DFT results

When cadmoselite (cadmium selenide) (uniaxially strained by +3% along [11-20], zero transverse strain) is calculated with MACE-MPA-0+D3(BJ) (machine-learned potential), the E(ε) − E(0) is 4.721 meV atom⁻¹ and the longitudinal stress in uniaxial tension (+) or compression (−) is 1.715 GPa. We ran MACE-MPA-0 (machine-learned potential) on SrMgVO4 (I4mm, tetragonal) and found that its volume is 12.6 Å³ per atom. When CdHgS2 (P-4m2) (+4.5% shear strain between [110] and [001]) is calculated with Stillinger-Weber (force field) (remark: without LO-TO splitting), the highest optical phonon frequency at Γ is 368 cm⁻¹. When HfSnSi2O8 (Immm, orthorhombic) is calculated with LAK, the effective mass of electrons is 0.37 m₀. When LiAgSbNi3O8 (R3m, rhombohedral) is calculated with GGA-PBEsol, the ΔEf is -1.06 eV per atom. When GaAlO3 (Imma) is calculated with GGA-PBEsol, the volume is 9.2 Å³ per atom. When ZrTiSi4 (F222, orthorhombic) is calculated with GGA-PBE, the volume is 15.5 Å³ per atom. When chalcopyrite copper gallium diselenide (uniaxial strain ε = -0.5% along [001]) is calculated with PBE+D3(BJ), the volume is 21.8 Å³ per atom. When unstrained CuGaSe2 (I-42d) is measured, the volume is 21.76 Å³/atom (293 K, diffraction). We ran r²SCAN on β-cobalt and found that its near-Fermi-level density of states (DOS, window half-width ≈ 0.2 eV) is 0.649 states/eV per atom, its average band velocity magnitude at EF is 5.398 10⁵ m/s, its spin polarization P close to the Fermi level is -60.69 % and its maximum local spin moment is 1.909 μ_B. As measured, Co (cubic close-packed (fcc), nanocrystalline, Fm-3m) has an ordered moment of 1.8 μB (film, 21.6 nm, for Co, 300 K, SQUID magnetometry). When Ba2Hf2O5S (Pmmm, orthorhombic) is calculated with GGA-PBE, the effective mass of electrons is 0.43 m₀. When SbNbO4 (Pnna, orthorhombic) is calculated with r²SCAN, the volume is 13.8 Å³ per atom. Measurements on SbNbO4 (Pna21) find a volume of 13.47 Å³/atom (diffraction). When YSc2In2N5 (R-3m, rhombohedral) (R-3m ordering, 25% unlike pairs) is calculated with GGA-PBEsol, the ΔEf is -1.12 eV per atom. When BaReO3 (Pm-3m, cubic) is calculated with PBE+SOC, the near-Fermi-level density of states (DOS, window half-width ≈ 0.2 eV) is 0.592 states/eV per atom. When ScInN2 (R-3m, rhombohedral) ((0001) in-plane biaxial strain of -2.4%) is calculated with GGA-PBE, the one-third of the trace of the high-frequency dielectric tensor is 8.745. When beta-silicon carbide ((001) in-plane biaxial strain of -1%) is calculated with MACE-MPA-0+D3(BJ) (machine-learned potential), the E(ε) − E(0) is 2.390 meV atom⁻¹ and the direction-averaged in-plane stress σip (positive for tension) is -3.760 GPa. We ran PBE+D3(BJ) on NbSTe (R3m, rhombohedral) and found that its volume is 22.0 Å³ per atom. We ran DFT-LDA on Ga2Al2SiO8 (Cm, monoclinic) (+1.5% biaxial (001) strain at constant perpendicular cell length) and found that its effective mass of electrons is 0.35 m₀. When kyanite (Al2SiO5) (P-1) (at 3 GPa) is calculated with PBEsol+D3, the effective mass of electrons is 0.41 m₀. When zincblende cadmium sulfide (F-43m, cubic) is calculated with SCAN (remark: without LO-TO splitting), the highest optical phonon frequency at Γ is 220 cm⁻¹. Experimentally, CdS (F-43m) has a highest zone-centre phonon of 246 cm⁻¹ (film, 4.1 nm, 100 K, in situ resonant Raman). When Al3GaN4 (Pm-3m, cubic) is calculated with GGA-PBEsol, the unit cell dimension a is 4.098 Å, the volumetric mass density is 4.988 g cm⁻³, the mean nearest-neighbour distance is 2.049 Å, the smallest first-neighbour distance of aluminum is 2.049 Å and the longest Al–X distance (X = first-shell neighbor) is 2.049 Å. When AlSc4N5 (R-3m) (+2% biaxial strain in the (0001) plane) is calculated with r²SCAN, the unit cell dimension a is 3.188 Å, the cell length c is 37.85 Å, the volumetric mass density is 4.141 g cm⁻³, the mean nearest-neighbour distance is 2.222 Å, the smallest first-neighbour distance of aluminum is 2.155 Å and the longest Al–X distance (X = first-shell neighbor) is 2.155 Å. We ran MACE-MPA-0 (machine-learned potential) on CuAu-ordered InGaSb2 (P-4m2) (+5.4% shear strain between [100] and [001]) (remark: without LO-TO splitting) and found that its highest optical phonon frequency at Γ is 196 cm⁻¹. We ran rev-vdW-DF2 on GeC (P63/mmc) and found that its volume is 16.3 Å³ per atom. We ran GGA-PBE on HfTaNi (Amm2, orthorhombic) and found that its maximum local spin moment is 0.000 μ_B.